DFT results

Al₂As₂GaInSb₂ (space group Cm), +3.6% uniaxial strain along [010], other dimensions held by HSE06 -> computed band gap 0.9 eV
powellite (CaMoO₄), +2% uniaxial strain along [001] by PBEsol -> computed band gap 3.4 eV [experimental value: unstrained CaMoO4 (tetragonal scheelite, I41/a): band gap 4.5 eV (single crystal, optical absorption)]